| compound | space group | case | method | remark | result | experiment |
|---|---|---|---|---|---|---|
| Sr3CaBr8 | I4/mmm | -1.5% uniaxial strain along [001] | HSE06 | - | V/N 32.8 Å3/atom | - |
| LuRu2P2 | I4/mmm | - | r²SCAN | - | electronic density of states near the Fermi level (within about 0.2 eV) 0.345 states/eV per atom; polycrystalline shear modulus in the Voigt-Reuss-Hill approximation 108.7 GPa; Young's modulus (Voigt–Reuss–Hill average) 273.6 GPa; elastic stiffness constant C11 345.5 GPa; elastic stiffness constant C12 135.1 GPa; elastic stiffness constant C13 109.7 GPa | - |
| PtAu | R-3m | - | r²SCAN | - | lowest zone-centre optic mode frequency (negative when imaginary) 64.62 1/cm | - |
| Na2MgSiTe4 | I-42m | same cell size and shape as Na2MgSiSe4 | vdW-DF2 | - | lowest zone-centre optic mode frequency (negative when imaginary) 69.35 1/cm | - |
| Cs2NaIrCl6 | Fm-3m | +1.6% uniaxial strain along [110], other dimensions held | r²SCAN | - | lowest zone-centre optic mode frequency (negative when imaginary) 49.09 1/cm; average electronic part of the relative permittivity 3.042; mean long-wavelength refractive index 1.744 | - |
| Zn2SiO4 phase III | - | sheared by +4.5% between the [001] and [010] axes | DD-RSH-CAM | - | calculated E_g^dir 7.066 eV | unstrained Zn2SiO4 (willemite, R-3): band gap 5.4 eV |
| Ag2B2TeS2Se | C2 | +3.6% equibiaxial strain in (001) | r²SCAN | - | strain energy 14.33 meV/atom; mean biaxial stress (tension positive) 3.200 GPa | - |
| LaTaN2S | P4mm | - | SCAN+rVV10 | - | conduction-band effective mass 0.49 m0 | - |
| SnO2 | C2/m | - | OFR2 | - | calculated E_g^dir 1.837 eV | SnO2 (P42/mnm): band gap 3.6 eV (bulk) |
| LaTaO4 | I4_1/a | - | MACE-MPA-0 (machine-learned potential) | - | E_f -3.43 eV atom⁻¹ | - |
| RhZnCu4 | F-43m | - | PBEsol | - | electronic density of states near the Fermi level (within about 0.2 eV) 0.453 states/eV per atom; polycrystalline shear modulus in the Voigt-Reuss-Hill approximation 56.34 GPa; Young's modulus (Voigt–Reuss–Hill average) 152.2 GPa; elastic stiffness constant C11 232.4 GPa; elastic stiffness constant C12 139.1 GPa; elastic stiffness constant C44 63.92 GPa | - |
| Cd2Zn5S4Se3 | R3m | - | PET-OMAD-S (machine-learned potential) | - | elastic stiffness constant C44 21.56 GPa; isotropic Poisson ratio (VRH) 0.326; isotropic aggregate V_P 4.450 km/s; aggregate shear-wave velocity V_S 2.261 km/s; θ_D from the mean sound velocity 269.1 K | - |
| CdZn2SSe2 | Cm | - | r²SCAN | without LO-TO splitting | ω_max(Γ) 299 1/cm | - |
| Zr3ScAu4 | I4mm | - | r²SCAN | - | unit cell dimension a 5.017 Å; c 12.64 Å; mass per unit volume 11.55 g/cm3; average distance from each atom to its closest neighbor 2.857 Å | - |
| YCuMnGe2 | I-4m2 | -1.5% uniaxial strain along [110] | HISS | - | electronic density of states near the Fermi level (within about 0.2 eV) 0.302 states/eV per atom; spin polarization near the Fermi level -49.16 %; maximum atom-resolved spin moment 4.206 Bohr magnetons; strain energy 1.664 meV/atom; uniaxial stress σ (positive in tension) -2.085 GPa | - |
| RbZn5 | P6/mmm | - | PET-MAD-S 1.6 (machine-learned potential) | - | elastic stiffness constant C44 24.95 GPa; isotropic Poisson ratio (VRH) 0.325; isotropic aggregate V_P 3.314 km/s; aggregate shear-wave velocity V_S 1.687 km/s; θ_D from the mean sound velocity 208.0 K | - |
| HfZrSnTe6 | P312 | - | optB88-vdW | without LO-TO splitting | ω_max(Γ) 177 1/cm | - |
| CsRb2At3 | P-3m1 | - | LDA | - | lowest zone-centre optic mode frequency (negative when imaginary) 35.08 1/cm | - |
| Cu3Au-type Pt3In | - | +0.75% [111] uniaxial strain | r²SCAN | - | unit cell dimension a 4.018 Å; mass per unit volume 17.92 g/cm3; average distance from each atom to its closest neighbor 2.832 Å; shortest In nearest-neighbour distance 2.832 Å; longest In bond length in the first coordination shell 2.850 Å; average lateral strain -0.236 % | unstrained Pt3In (Cu3Au type, Pm-3m): a = 3.99 Å; unstrained Pt3In (yixunite, Pm-3m): density 18.33 g/cm³ |
| SnGe6C | R3m | - | PET-OMAD-S (machine-learned potential) | without LO-TO splitting | ω_max(Γ) 601 1/cm | - |
| LaScP | I4/mmm | - | HSE06 | doubtful: it includes the strain energy of another functional's geometry | E_f -1.17 eV atom⁻¹ | - |
| V2AlC MAX phase | P6_3/mmc | -1% equibiaxial strain in (11-20) | HSE06 | - | calculated band gap 0.00 eV | unstrained V2AlC (MAX phase, P63/mmc): band gap 0 eV (a metal, no gap) |
| CuBS2 | I-42d | +3% biaxial strain in the (110) plane | PET-OMat-S (machine-learned potential) | - | strain energy 18.01 meV/atom; mean biaxial stress (tension positive) 6.532 GPa | - |
| Cu2GeTe3 | Imm2 | -1.5% [001] uniaxial strain | PBEsol | - | electronic density of states near the Fermi level (within about 0.2 eV) 0.182 states/eV per atom; strain energy 0.709 meV/atom; uniaxial stress σ (positive in tension) -0.549 GPa | - |
| ZrPd6In | P4/mmm | - | LDA | - | electronic density of states near the Fermi level (within about 0.2 eV) 0.380 states/eV per atom | - |
| RuPtO4 | Cmmm | +2.4% equibiaxial strain in (001) | r2SCAN+SOC | - | electronic density of states near the Fermi level (within about 0.2 eV) 0.540 states/eV per atom; strain energy 15.14 meV/atom; mean biaxial stress (tension positive) 9.132 GPa | - |
| IrZnIn2 | P6_3/mmc | - | PBEsol | - | electronic density of states near the Fermi level (within about 0.2 eV) 0.226 states/eV per atom; polycrystalline shear modulus in the Voigt-Reuss-Hill approximation 43.07 GPa; Young's modulus (Voigt–Reuss–Hill average) 116.3 GPa; elastic stiffness constant C11 194.3 GPa; elastic stiffness constant C12 131.7 GPa; elastic stiffness constant C13 70.78 GPa | - |
| Pb3Zn2Te5 | I-4m2 | - | PBE0 | - | calculated E_g^dir 1.756 eV | - |
| In4Al2As3Sb3 | P3m1 | - | HISS | - | calculated E_g^dir 0.494 eV; harmonic average of the effective mass of holes over crystal directions 0.165 m0 | - |
| full-Heusler TaFe2Al | Fm-3m | 4 GPa | LC-ωPBE | - | V/N 12.0 Å3/atom | - |
| zinc-blende InN | - | +1.6% equibiaxial strain in (001) | PET-OMat-S+D3(BJ) (machine-learned potential) | - | V/N 15.9 Å3/atom | unstrained InN (P63mc): volume 15.39 Å³/atom (diffraction) |
| Ga2GeSe | I-42d | 8 GPa | HSE06 | - | unit cell dimension a 5.547 Å; c 11.22 Å; mass per unit volume 5.601 g/cm3; average distance from each atom to its closest neighbor 2.384 Å; shortest Se nearest-neighbour distance 2.469 Å; longest Se bond length in the first coordination shell 2.469 Å | - |